First-principles data

Within DFT (LDA), In₃Li (space group Pm-3m) is found to have a density of 6.773 g/cm³, a mean distance to the nearest neighbour of 3.123 Å, a lattice constant a of 4.417 Å and a mean distance from the Li site to its 12 nearest neighbours of 3.123 Å.
When MgTe (phase not stated) is measured, the density is 3.86 g/cm³ (hexagonal). MgTe (space group Fm-3m) was studied in DFT-PBE, where its density equals 4.736 g/cm³, its mean distance to the nearest neighbour equals 2.986 Å, its lattice constant a equals 5.973 Å and its mean distance from the Te site to its 6 nearest neighbours equals 2.986 Å.
Within DFT-PBEsol, ordered In₀.₅Al₁.₅O₃ (space group Cm) is found to have a density of 4.575 g/cm³, a mean distance to the nearest neighbour of 1.823 Å, a lattice constant a of 12.24 Å, a lattice constant b of 3.047 Å, a lattice constant c of 5.825 Å and a β of the conventional cell of 103.0 °.
Within DFT-PBEsol, Co₂NiSi₃ (space group P4/mmm) is found to have a density of 6.833 g/cm³, a mean distance to the nearest neighbour of 2.388 Å, a lattice constant a of 2.780 Å, a lattice constant c of 8.199 Å and a mean distance from the Ni site to its 14 nearest neighbours of 2.569 Å.
AgV₂O₄ (space group I4₁/amd) (opposite spins on successive (001) layers) was studied in DFT-PBE, where its density equals 5.540 g/cm³ and its mean distance to the nearest neighbour equals 2.010 Å.
ordered Cd₀.₅Zn₀.₅Te (space group R-3m) was studied in DFT-PBEsol, where its density equals 7.241 g/cm³, its mean distance to the nearest neighbour equals 2.883 Å, its lattice constant a equals 4.107 Å, its lattice constant c equals 20.39 Å and its mean distance from the Cd site to its 6 nearest neighbours equals 2.991 Å.
LaPt2GePb (space group Pmm2) was studied in DFT-PBEsol, where its density equals 12.54 g/cm³, its mean distance to the nearest neighbour equals 2.714 Å, its lattice constant a equals 4.444 Å, its lattice constant b equals 4.459 Å, its lattice constant c equals 10.81 Å and its mean distance from the Pb site to its first shell of neighbours equals 2.703 Å.
Measurements on Pb3As2O8 (phase not stated) find a density of 7.8 g/cm³ (given as specific gravity). Pb₃As₂O₈ (space group C2) was studied in DFT-r2SCAN, where its density equals 7.467 g/cm³, its mean distance to the nearest neighbour equals 1.867 Å, its lattice constant a equals 9.417 Å, its lattice constant b equals 6.280 Å, its lattice constant c equals 7.496 Å and its β of the conventional cell equals 115.5 °.
ordered Cd₀.₅Zn₀.₅O (space group P3m1) was studied in DFT-PBEsol, where its density equals 6.241 g/cm³, its mean distance to the nearest neighbour equals 2.048 Å, its lattice constant a equals 3.386 Å, its lattice constant c equals 16.87 Å and its mean distance from the Cd site to its 4 nearest neighbours equals 2.167 Å.
Within PBE+D3(BJ), BiSbS₃ (space group Cm) is found to have a density of 5.858 g/cm³, a mean distance to the nearest neighbour of 2.579 Å, a lattice constant a of 14.30 Å, a lattice constant b of 3.844 Å, a lattice constant c of 8.826 Å and a β of the conventional cell of 94.14 °.
When LiTaO3 (trigonal (3m), R3c) is measured, the density is 7.46 g/cm³ (single crystal). Within DFT-PBE, LiTaO3 (space group Pm-3m) is found to have a density of 6.346 g/cm³, a mean distance to the nearest neighbour of 2.140 Å, a lattice constant a of 3.952 Å and a mean distance from the Li site to its 12 nearest neighbours of 2.794 Å.
MoZrS₄ (space group Cm) was studied in r²SCAN+D3(BJ), where its density equals 4.427 g/cm³, its mean distance to the nearest neighbour equals 2.447 Å, its lattice constant a equals 12.20 Å, its lattice constant b equals 3.336 Å, its lattice constant c equals 5.906 Å and its β of the conventional cell equals 100.1 °.
As measured, Ti2O3 (R-3c) has a density of 4.574 g/cm³ (corundum, 298 K, X-ray diffraction) and a = 5.15 Å (rhombohedral). Within DFT (LDA), Ti₂O₃ (space group R-3c) is found to have a density of 4.798 g/cm³, a mean distance to the nearest neighbour of 1.982 Å, a lattice constant a of 5.001 Å, a lattice constant c of 13.78 Å and a mean distance from the Ti site to its 6 nearest neighbours of 2.012 Å.
As measured, Fe (Fm-3m) has a density of 7.65 g/cm³ (γ, fcc, high-temperature phase) and a = 3.65 Å (γ). Within DFT-PBE, γ-Fe (remark: not the ground state) is found to have a density of 8.813 g/cm³, a mean distance to the nearest neighbour of 2.460 Å, a lattice constant a of 3.479 Å and a mean distance from the Fe site to its 12 nearest neighbours of 2.460 Å.
ordered BaHf₀.₅Zr₀.₅O₃ (space group Fm-3m) was studied in DFT-PBE, where its density equals 7.082 g/cm³, its mean distance to the nearest neighbour equals 2.278 Å, its lattice constant a equals 8.437 Å and its mean distance from the Ba site to its 8 nearest neighbours equals 2.983 Å.
Within rev-vdW-DF2, Ge₂BiSbS₅ (space group R3m) is found to have a density of 5.020 g/cm³, a mean distance to the nearest neighbour of 2.653 Å, a lattice constant a of 3.861 Å, a lattice constant c of 48.92 Å and a mean distance from the S site to its first shell of neighbours of 2.769 Å.
Within DFT-PBE, Ga₂AsN (space group R3m) is found to have a density of 5.438 g/cm³, a mean distance to the nearest neighbour of 2.118 Å, a lattice constant a of 3.637 Å, a lattice constant c of 18.26 Å and a mean distance from the N site to its 4 nearest neighbours of 2.117 Å.
ScGaAlN3 (space group P3m1) was studied in DFT-PBE, where its density equals 5.119 g/cm³, its mean distance to the nearest neighbour equals 2.125 Å, its lattice constant a equals 3.051 Å, its lattice constant c equals 7.392 Å and its mean distance from the Ga site to its 6 nearest neighbours equals 2.150 Å.
In experiments on TaN (Fm-3m), the density is 15.6 g/cm³ (δ, fcc) and a = 4.385 Å (NaCl type, prepared at high pressure). Within DFT-PBEsol, delta-TaN (space group Fm-3m) is found to have a density of 15.48 g/cm³, a mean distance to the nearest neighbour of 2.187 Å, a lattice constant a of 4.373 Å and a shortest distance from Ta to another atom of 2.187 Å.
Within DFT-PBEsol, ordered Hf₀.₂₅Zr₀.₇₅S₂ (space group R-3m) is found to have a density of 5.322 g/cm³, a mean distance to the nearest neighbour of 2.532 Å, a lattice constant a of 4.691 Å, a lattice constant c of 34.81 Å and a mean distance from the S site to its 4 nearest neighbours of 2.683 Å.
Measurements on CuTe (orthorhombic, Pmmn) find a density of 7.09 g/cm³ (298 K). CuTe (space group P6₃/mmc) was studied in DFT-PBEsol, where its density equals 6.576 g/cm³, its mean distance to the nearest neighbour equals 2.507 Å, its lattice constant a equals 4.244 Å, its lattice constant c equals 18.57 Å and its mean distance from the Te site to its first shell of neighbours equals 2.563 Å.
When CoPt (phase not stated) is measured, the density is 15.7 g/cm³ (X-ray density). Within DFT-PBEsol, Bh CoPt (space group P-6m2) is found to have a density of 16.14 g/cm³, a mean distance to the nearest neighbour of 2.610 Å, a lattice constant a of 2.679 Å, a lattice constant c of 4.205 Å and a mean distance from the Co site to its 12 nearest neighbours of 2.644 Å.
ZnCoOSe (space group P3m1) was studied in DFT-PBEsol, where its density equals 5.798 g/cm³, its mean distance to the nearest neighbour equals 2.064 Å, its lattice constant a equals 3.485 Å, its lattice constant c equals 5.970 Å and its mean distance from the Se site to its 4 nearest neighbours equals 2.369 Å.
Nb₃HfSi₂C₆ (space group P3m1) was studied in DFT-r2SCAN, where its density equals 6.144 g/cm³, its mean distance to the nearest neighbour equals 1.999 Å, its lattice constant a equals 3.306 Å, its lattice constant c equals 16.72 Å and its mean distance from the Hf site to its 4 nearest neighbours equals 2.127 Å.
CuIn₂ (space group Fm-3m) (uniaxially strained by +1.6% along [001]) was studied in DFT-PBEsol, where its density equals 7.873 g/cm³, its mean distance to the nearest neighbour equals 2.718 Å, its shortest distance from In to its first shell of neighbours equals 2.718 Å, its longest distance from In to its first shell of neighbours equals 2.718 Å and its mean transverse strain equals -0.403 %.
When Ge3N4 (P63/m) is measured, a = 8.032 Å (powder diffraction). When Ge3N4 (rhombohedral, R-3) is measured, the density is 5.25 g/cm³ (pycnometry). Within DFT-PBEsol, β-Ge3N4 (space group P63/m) (started as P63/m) is found to have a density of 5.258 g/cm³, a mean distance to the nearest neighbour of 1.836 Å, a lattice constant a of 8.051 Å, a lattice constant c of 3.082 Å and a shortest distance from Ge to another atom of 1.834 Å.
Within DFT-PBE, MoVN₂ (space group P-6m2) is found to have a density of 7.693 g/cm³, a mean distance to the nearest neighbour of 2.113 Å, a lattice constant a of 2.822 Å, a lattice constant c of 5.474 Å and a mean distance from the V site to its 6 nearest neighbours of 2.099 Å.
Ga₅N₂P₂As (space group Cm) was studied in DFT-PBE, where its density equals 4.951 g/cm³, its mean distance to the nearest neighbour equals 2.124 Å, its lattice constant a equals 19.02 Å, its lattice constant b equals 3.659 Å, its lattice constant c equals 5.141 Å and its β of the conventional cell equals 105.6 °.
Si₃C₅ (space group P-43m) was studied in DFT-PBEsol, where its density equals 3.267 g/cm³, its mean distance to the nearest neighbour equals 1.735 Å, its lattice constant a equals 4.186 Å and its mean distance from the C site to its 4 nearest neighbours equals 1.784 Å.
CdSnSeTe (space group Cm) was studied in DFT-PBEsol, where its density equals 6.864 g/cm³, its mean distance to the nearest neighbour equals 2.881 Å, its lattice constant a equals 13.99 Å, its lattice constant b equals 4.250 Å, its lattice constant c equals 7.247 Å and its β of the conventional cell equals 100.5 °.
MgPbSe₂ (space group P3m1) was studied in DFT-PBE, where its density equals 4.898 g/cm³, its mean distance to the nearest neighbour equals 2.695 Å, its lattice constant a equals 4.332 Å, its lattice constant c equals 8.125 Å and its mean distance from the Mg site to its 4 nearest neighbours equals 2.624 Å.
Within DFT-PBEsol, GaHg₂ (space group P-62m) is found to have a density of 11.88 g/cm³, a mean distance to the nearest neighbour of 2.972 Å, a lattice constant a of 8.320 Å, a lattice constant c of 3.294 Å and a mean distance from the Hg site to its first shell of neighbours of 3.190 Å.